First-principles data

Task: estimate the PBE0@PBE result for the (010) facet of Zn2SSe (Pmc21) (thickness t = 13.7 Å).
Answer: IP 6.8 eV

Task: estimate the PBEsol result for Sc2GaN3 (P-3m1).
Answer: volume 11 Å³ per atom

Q: What does PET-OMat-S (machine-learned potential) give for Ti5VN6 (C2/m)?
A: The lowest optical-branch frequency at the BZ center (negative for an imaginary mode) is 92.10 cm-1.

Task: estimate the MS2 result for a neutral P self-interstitial (P_i) in Ga2Al3P3As2 (Imm2) (30-site supercell).
Answer: total spin magnetic moment of the cell 1 μ_B and largest on-site spin moment 0.135 μ_B

Task: estimate the RPBE result for a sheet of Ca2CuO2Br2 (I4/mmm) (1 layer thick).
Answer: workfunction 5.4 eV

Task: estimate the PBE result for the (11-20) facet of CdNiSe2 (R3m) (thickness t = 6.1 Å).
Answer: surface formation energy 0.3 J/m2

Q: What does LDA give for CdCl2-type NiCl2?
A: The volume is 18 Å³ per atom.
In the lab, it shows a volume of 20.31 Å³/atom (diffraction).

Q: What does r2SCAN give for the (10-10) facet of Zr3C2N (P-31m) (thickness t = 4.9 Å)?
A: The workfunction is 3.2 eV.

Task: estimate the PBEsol result for the (100) facet of BaCdPF (P4/nmm) (thickness t = 6.6 Å) (remark: doubtful: it includes the strain energy of another functional's geometry).
Answer: surface formation energy 0.7 J/m2

Task: estimate the PBE result for the (010) facet of Ta2NbCN2 (Amm2) (thickness t = 18.5 Å).
Answer: nearest-neighbor distance averaged over all atoms 2.081 Å, slab thickness between the outermost nuclei 17.52 Å and minimum atomic pair distance r_min 1.978 Å

Q: What does PBE+D3(BJ) give for a sheet of NbW2S6 (Cm) (1 layer)?
A: The workfunction is 5.7 eV.

Q: What does PBEsol give for wurtzite LiF (P63mc)?
A: The calculated widest band gap in the vicinity of the Fermi level is 7.588 eV and the calculated electronic gap between occupied and empty levels is 7.588 eV.
In the lab, LiF (Fm-3m) shows a band gap of 13.6 eV (direct, at zone centre).

Task: estimate the PBE result for Ge4Si (C2/m).
Answer: a 13.36 Å, b 4.035 Å, unit cell dimension c 9.874 Å, density ρ 4.568 g/cm^3, nearest-neighbor distance averaged over all atoms 2.445 Å and conventional unit-cell parameter β 119.5 °

Task: estimate the PBE+D3(BJ) result for Cs4AgAu3O4 (Fmm2).
Answer: effective mass of electrons 0.39 mₑ

Q: What does PW91 give for WSBr (F-43m) (remark: doubtful)?
A: The direction-averaged hole mass mh (harmonic mean) is 4.274 mₑ.

Task: estimate the PBE result for a neutral P-on-Co antisite (P_Co) (site 2 of 2) in Co3Ni3P4 (Pmm2) (30-atom simulation cell, with respect to the elemental phases).
Answer: formation energy 2.7 eV